Simulation summary

PW91 predicts that a free-standing 2D crystal of platinum dioxide (-0.8% biaxial strain in its plane) has a computed Eg^dir of 2.123 eV.
PET-OMat-S+D3(BJ) (machine-learned potential) predicts that BaClCu2P in I4mm (remark: without LO-TO splitting) has a maximum zone-center phonon frequency (no LO-TO splitting) of 395 cm^-1.
PBE+D3(BJ) gives Mo3Se8Ta in Imm2 a formation enthalpy of -0.70 eV/atom.
SevenNet-l3i5 (machine-learned potential) gives tetragonal perovskite NbO3Sr in I4/mcm a relative energy E_rel (reference: Pm-3m structure) of -3.73 meV atom⁻¹.
PET-OMat-S (machine-learned potential) gives CuFe in R-3m a mean atomic volume of 11.7 Å³/atom.
MACE-MPA-0 (machine-learned potential) predicts that CsCuI3 in C222_1 (remark: without LO-TO splitting) has a maximum zone-center phonon frequency (no LO-TO splitting) of 199 cm^-1.
r2SCAN+D3(BJ) gives aluminum a C44 of 53.88 GPa. Measurements on it find a C44 of 28.5 GPa (cubic, single crystal, 298 K).
DFT (PBEsol) predicts that cubic strontium nickel tungstate in Fm-3m has a formation enthalpy of -2.37 eV/atom.
DFT (PBEsol) gives Ga2In2P3Sb in Amm2 a formation enthalpy of -0.18 eV/atom.
PBE0@PBE gives Ga2TeSe in P-6m2 (at 3 GPa) a computed Eg^dir of 1.466 eV. In experiments on GaTe0.5Se0.5 (alloy, monoclinic, C2/m), the band gap is 1.8 eV (nanostructure, photoluminescence).
DFT (PBE) predicts that Mg2O6ScV in Cc has a mean Sc-site bond distance (CN = 4) of 2.018 angstrom.
DFT (PBEsol) gives beta-quartz germanium dioxide in P6_222 a min. optical phonon freq. at Γ (imag. as negative) of -109.1 cm^-1, a mean electronic dielectric constant ε∞ of 2.813, an orientationally averaged refractive index in the long-wavelength limit of 1.677 and a birefringence Δn (ne − no) of 0.012. Measurements on GeO2 (P42/mnm) find an electronic permittivity of 4.1 (in the basal plane). Measurements on GeO2 (hexagonal, P3121) find a size of the birefringence of 0.04. Measurements on GeO2 (quartz, P3121) find a refractive index of 1.735.
PET-OMAD-S (machine-learned potential) gives BaHgP2Sr in P3m1 a min. optical phonon freq. at Γ (imag. as negative) of 54.37 cm^-1.
PBE+D3(BJ) predicts that 3R-molybdenum disulfide (at 2 GPa) has a min. optical phonon freq. at Γ (imag. as negative) of 291.3 cm^-1 and a mean electronic dielectric constant ε∞ of 13.78. Experimentally, MoS2 (2H, P63/mmc) at ambient pressure has an electronic permittivity of 15.2 (in the basal plane, 298 K, Lorentz oscillator reflectance fit).
AM05 predicts that Ge8Hf2NbW in Pmmm has a computed band gap of 0.00 eV.
PET-OMAD-S (machine-learned potential) predicts that CdHgSe2 in P-4m2 has a mean atomic volume of 28.5 Å³/atom.